DFT results

With PBEsol, we obtain for NaV2O5 (Pmmn) (at 12 GPa) a maximum local spin moment of 0.000 Bohr magnetons.

With LDA, we obtain for ilmenite-type MgGeO3 (R-3) (on the lattice of MgTiO3) an incompressibility of 157 GPa. In the lab, unstrained MgGeO3 (ilmenite, R-3) shows a bulk modulus of 195 GPa.